Computed values

Task: estimate the DFT-r2SCAN result for cobalt metagermanate (space group Cmcm) (lattice parameters set to MnGeO3 values).
Answer: highest spin magnetic moment among all atomic sites 2.673 μB
When unstrained CoGeO3 (C2/c) is measured, the ordered moment is 2.86 μB (single crystal, for Co, 3 K, single-crystal neutron diffraction).

Task: estimate the PET-OMat-S (machine-learned potential) result for MnCo5Al6 (space group Cmmm).
Answer: polycrystalline shear modulus in the Voigt-Reuss-Hill approximation 96.90 GPa, isotropic Young's modulus in the Voigt–Reuss–Hill (VRH) scheme 244.0 GPa, Poisson's ratio (Voigt–Reuss–Hill average) 0.259, vL (polycrystal) 7.032 km s⁻¹, speed of sound (shear waves, polycrystal) 4.010 km s⁻¹ and elastic Debye temperature θD 583.7 K

Task: estimate the DFT-PBEsol result for La2NiAuGe4 (space group Amm2).
Answer: DOS within ~0.2 eV of EF 0.363 states/eV per atom

Q: What does DFT-PBEsol give for Sc2Se2Te (space group Immm)?
A: The mean atomic volume is 26 Å^3/atom.